KCdSb (P4/nmm): theory against experiment

Longitudinal speed of sound: experiment: 2.688 km/s (tetragonal, ceramic, 300 K, ultrasonic echometer) | calculated: DFT (PBEsol) 2.951 km/s; r2SCAN+D4 3.077 km/s; PET-OMAD-S (machine-learned potential) 2.858 km/s; r2SCAN+rVV10 3.1 km/s
Transverse speed of sound: experiment: 1.565 km/s (tetragonal, ceramic, 300 K, ultrasonic echometer) | calculated: DFT (PBEsol) 1.645 km/s; PET-OMAD-S (machine-learned potential) 1.619 km/s; r2SCAN+D4 1.712 km/s; r2SCAN+rVV10 1.72 km/s
Mean speed of sound: experiment: 1.736 km/s (polycrystal) | calculated: r2SCAN+rVV10 1.92 km/s
Lattice constant c: experiment: 8.277 Å (tetragonal, powder XRD) | calculated: DFT (PBEsol) 8.193 Å; DFT (r2SCAN) 8.283 Å
Lattice constant a: experiment: 4.778 Å (tetragonal, powder XRD) | calculated: DFT (PBEsol) 4.776 Å; DFT (r2SCAN) 4.824 Å
Lattice thermal conductivity at 300 K: experiment: 0.82 W/(m K) (thermal conductivity, polycrystal, 300 K, less the electrons' part) | calculated: r2SCAN+rVV10 1.7 W/(m K)